First-principles data

## MgHgZn2S4 (P3m1), P3m1 order with 10% unlike pairs
DFT (r2SCAN) results
total energy with respect to the P3m1 configuration with 20% unlike-atom pairs: 0.295 meV atom⁻¹

## fcc In
CHGNet 0.3.0 (machine-learned potential) results
volume: 27.8 Å^3/atom
experiment: In (I4/mmm): volume 26.14 Å³/atom (diffraction)

## Y3TaO7 (C2221), ε_biax = -1.5% in the (001) plane
MACE-MPA-0 (machine-learned potential) results
E_strained − E_unstrained: 4.256 meV atom⁻¹
half-trace of the in-plane stress tensor (compression negative): -3.379 GPa

## InGaAlAs3 (Cm)
PET-OMAD-S+D3(BJ) (machine-learned potential) results
incompressibility: 66 GPa

## CuAlO2 (P4mm)
AM05 results
remark: doubtful
lowest zone-center optical phonon frequency (negative if imaginary): -324.6 cm⁻¹

## rock-salt LaTe (Fm-3m)
DFT (r2SCAN) results
a-axis lattice constant: 6.491 Å
density: 6.471 g/cm^3
average nearest-neighbor distance: 3.246 Å
shortest Te–neighbor distance in the first coordination shell: 3.246 Å
longest Te bond length in the first coordination shell: 3.246 Å
experiment: a = 6.41 Å (rock-salt), density 6.68 g/cm³ (cubic, theoretical density)

## Zn2SeTe (R3m)
DFT (r2SCAN) results
density: 5.465 g/cm^3
average nearest-neighbor distance: 2.504 Å
a-axis lattice constant: 4.171 Å
lattice parameter c: 20.41 Å
mean bond length between the Zn site and its 4 nearest neighbours: 2.555 Å

## BaCdF4 (R-3m)
revPBE+D3(BJ) results
incompressibility: 66 GPa

## Mg3PdNi8 (P-4m2)
SevenNet-l3i5 (machine-learned potential) results
lowest zone-center optical phonon frequency (negative if imaginary): 79.80 cm⁻¹

## PdCo3 (P-6m2)
MACE-MPA-0 (machine-learned potential) results
incompressibility: 190 GPa

## GaInSb2 (Ima2)
PBE+D3 results
E_form: -0.13 eV atom⁻¹

## KRbSn2I6 (P4/mmm)
DFT (PBE) results
volume: 49.3 Å^3/atom

## BAlSb2 (R3m), ε_biax = +0.5% in the (0001) plane
DFT (r2SCAN) results
volume: 23.9 Å^3/atom

## HfSSe (P3m1), ε_biax = +1% in the (0001) plane
DFT (LDA) results
volume: 22.0 Å^3/atom

## cubic perovskite BaMoO3 (Pm-3m)
DFT (PBEsol) results
volume: 12.9 Å^3/atom

## HCrO2 (Cmcm)
DFT (r2SCAN) results
maximum spin magnetic moment on a single atom: 2.903 Bohr magnetons